Simulation summary

We ran HSE06+D3 on cesium silver antimony chloride double perovskite and found that its volume is 29.8 Å³/atom. When it is measured, the volume is 30.32 Å³/atom (213 K, diffraction). When chalcopyrite copper aluminum diselenide in I-42d is calculated with BLYP, the volume is 23.5 Å³/atom. As measured, it has a volume of 21.54 Å³/atom (diffraction). When titanium aluminum carbide 312 MAX phase is calculated with PBE0, the volume is 12.5 Å³/atom. We ran AM05 on LaNi in Cmcm and found that its volume is 21.7 Å³/atom. We ran r²SCANh on EuCd2P2 in P-3m1 and found that its volume is 23.3 Å³/atom. When titanium oxybromide in Pmmn is calculated with r2SCAN, the volume is 19.4 Å³/atom. Measurements on it find a volume of 18.77 Å³/atom (diffraction). We ran r²SCAN0 on orthorhombic CuFe2S3 and found that its volume is 19.3 Å³/atom. As measured, CuFe2S3 (Pnma) has a volume of 18.59 Å³/atom (diffraction). When GdIr2 in Fd-3m is calculated with revPBE, the volume is 18.6 Å³/atom. Measurements on GdIr2 (Fd-3m) find a volume of 17.93 Å³/atom (diffraction). We ran RPBE on alpha-SrSiO3 in C2/c and found that its volume is 15.9 Å³/atom. In the lab, it shows a volume of 14.92 Å³/atom (293 K, diffraction). We ran RPBE on Pb5S2I6 in C2/m (remark: it relaxed far from the starting structure) and found that its volume is 47.6 Å³/atom. When it is measured, the volume is 35.26 Å³/atom (diffraction). When marcasite-type iron diselenide is calculated with RPBE, the volume is 17.1 Å³/atom. Experimentally, FeSe2 (Pnnm) has a volume of 16.58 Å³/atom (diffraction). When rock salt barium selenide in Fm-3m is calculated with r2SCAN, the volume is 36.7 Å³/atom. Experiment gives BaSe (Fm-3m) a volume of 35.94 Å³/atom (diffraction). When NbCo3 in P63mc is calculated with PBE, the volume is 12.4 Å³/atom. We ran AFQMC on zinc blende boron nitride (geometry: r2SCAN) (remark: in a supercell of 8 atoms, carried to the infinite crystal by the RPA) and found that its volume is 5.9 Å³/atom. Experimentally, it has a volume of 5.91 Å³/atom (diffraction). When BeAlSiO4(OH) in P21/c is calculated with vdW-DF3-opt2, the volume is 8.8 Å³/atom. In experiments on BeAlSiO4(OH) (P21/c), the volume is 8.67 Å³/atom (diffraction). We ran HSE06 on delta-dinickel silicide and found that its volume is 10.7 Å³/atom. Measurements on Ni2Si (Pnma) find a volume of 10.92 Å³/atom (diffraction). When B20 RuGe is calculated with RPBE, the volume is 14.9 Å³/atom. We ran LDA on Mg2Pb in Fm-3m and found that its volume is 25.6 Å³/atom. Measurements on it find a volume of 26.38 Å³/atom (293 K, diffraction). We ran AM05 on layered LiVO2 in R-3m and found that its volume is 8.2 Å³/atom. We ran vdW-DF3-opt2 on D022 TaPd3 and found that its volume is 15.2 Å³/atom. Experiment gives TaPd3 (I4/mmm) a volume of 15.01 Å³/atom (diffraction). We ran PBE+U on barium nickel fluoride in Cmc21 and found that its volume is 15.4 Å³/atom. Measurements on it find a volume of 14.59 Å³/atom (296 K, diffraction). We ran revTPSS on W5B21 in P63/m and found that its volume is 8.4 Å³/atom. We ran HSE06+D3 on cotunnite-type calcium hydride and found that its volume is 11.2 Å³/atom. Experimentally, it has a volume of 11.98 Å³/atom (diffraction). We ran PBEsol on NaCl-type thulium arsenide and found that its volume is 22.6 Å³/atom. Measurements on it find a volume of 23.28 Å³/atom (diffraction).